Calculated properties

We ran r2SCAN+rVV10 on CuRbF₆ in R3̄ (remark: doubtful) and found that its direction-averaged hole mass m_h (harmonic mean) is 9.236 mₑ.
When ZnLaPO in R3̄m is calculated with DFT-PBEsol, the average volume per atom is 18 A^3/atom.
When AgAuNi₂Sb₄ in P2/m is calculated with PET-OMat-S (machine-learned potential), the frequency of the lowest Γ-point optical mode (negative values denote imaginary frequencies) is 49.27 1/cm.
We ran r2SCAN+D3(BJ) on AsSe in P21/c (-1% uniaxial strain along [010]) and found that its direction-averaged hole mass m_h (harmonic mean) is 0.793 mₑ.
When ZnTa₃N in Cmcm (at 6 GPa) is calculated with HISS, the theoretical E_g is 0.0 eV.
When body-centered tetragonal niobium(IV) oxide in I4₁/a is calculated with DFT-PBEsol, the theoretical lowest direct band-gap energy E_dir is 0.533 eV.
We ran DFT-PBEsol on Sr3Pb5O8 in Cm and found that its formation energy from the elements is -1.8 eV/atom.
We ran hybrid DFT (HSE06) on InAu₂Mn in Pmmm and found that its DOS within ~0.4 eV of E_F is 0.291 states/eV per atom and its largest local spin magnetic moment μ_spin is 4.468 μB.
When Sc₄Si₅Ge₃ in Cm is calculated with PET-OMat-S (machine-learned potential) (remark: without LO-TO splitting), the highest-frequency Γ mode without LO–TO splitting is 369 1/cm.
When InScY₆N₈ in C2/m (+2% biaxial strain in the (001) plane, other dimensions held) is calculated with optB88-vdW, the theoretical lowest direct band-gap energy E_dir is 0.735 eV.
We ran DFT-PBEsol on pre-perovskite PbTiO3 in I4/m (at 5 GPa) and found that its average volume per atom is 13 A^3/atom. Experimentally, PbTiO3 (I4/m) at ambient pressure has a volume of 14.65 Å³/atom (293 K, diffraction).
When C₂₀H₁₈ in C2 (+2.4% biaxial strain in the (001) plane) is calculated with r2SCAN+D3(BJ), the direction-averaged hole mass m_h (harmonic mean) is 3.087 mₑ, the E_strained − E_unstrained is 0.227 meV/atom and the mean in-plane normal stress in the tension-positive convention is 0.190 GPa.